DFT results

## CuKBrI in R3m, under 1.5 GPa pressure
GGA-PBEsol results
orientationally averaged effective hole mass (harmonic average): 0.914 m_e

## Cd5Se2Te3 in I-4m2, at 2 GPa
GGA-PBE results
volume change: -4.498 %

## SnGeSe2 in Cm
PET-OMat-S (machine-learned potential) results
frequency of the lowest Γ-point optical mode (negative values denote imaginary frequencies): 69.14 cm^-1

## Nb2O5 in Pbam, (001)-plane biaxial strain: +0.75%
GGA-PBE results
maximum first-shell Nb–neighbour separation r_max: 2.119 Å
out-of-plane strain ε_⊥ for the (001) orientation: 0.268 %

## Zr3HfO8 in P-4m2, (001)-plane biaxial strain: +1.5%
GGA-PBEsol results
energy difference ΔE with respect to the unstrained lattice: 8.292 meV per atom
mean in-plane stress (negative in compression): 8.282 GPa

## 4H-SiC in P6_3mc, initially P63mc, polymorph 2
vdW-DF-cx results
remark: doubtful: it includes the strain energy of another functional's geometry
ΔE_f: -0.29 eV/atom
measured: formation enthalpy = -66.6 kJ/mol, or -0.345 eV/atom (4H)

## AuSbAsBr in R3m
TPSS results
average DOS within approximately ±0.2 eV of the Fermi level: 0.623 states/eV per atom
avg. Fermi velocity v_F: 5.335 10⁵ m/s

## Hf4AgCu in C2/m, -1% uniaxial strain along [001]
GGA-PBEsol results
lattice parameter a: 11.82 Å
b: 3.166 Å
c-axis lattice parameter: 6.288 Å
calculated density: 12.96 g/cc
⟨d_NN⟩: 2.866 Å
shortest Cu nearest-neighbour distance: 2.847 Å

## RhPtCuAl in F-43m, at 6 GPa
GGA-PBE results
average DOS within approximately ±0.2 eV of the Fermi level: 0.729 states/eV per atom
avg. Fermi velocity v_F: 3.809 10⁵ m/s

## gamma-Ge3N4 in Fd-3m
GGA-PBE results
frequency of the lowest Γ-point optical mode (negative values denote imaginary frequencies): 142.7 cm^-1
mean clamped-ion dielectric constant: 7.079
zero-frequency electronic refractive index (directional average): 2.661
double refraction (n_e − n_o): 0.000
measured: refractive index = 2.4 (Brillouin scattering combined with laser ultrasonics)

## SnCs2BrClI4 in I4mm, +3% (001) biaxial strain, out-of-plane dimension fixed
GGA-PBEsol results
energy difference ΔE with respect to the unstrained lattice: 4.468 meV per atom
mean in-plane stress (negative in compression): 0.567 GPa

## ZrSn3S8 in R-3m, -0.75% biaxial strain in the (0001) plane
GGA-PBE results
remark: without LO-TO splitting
highest optical phonon frequency at Γ: 317 cm^-1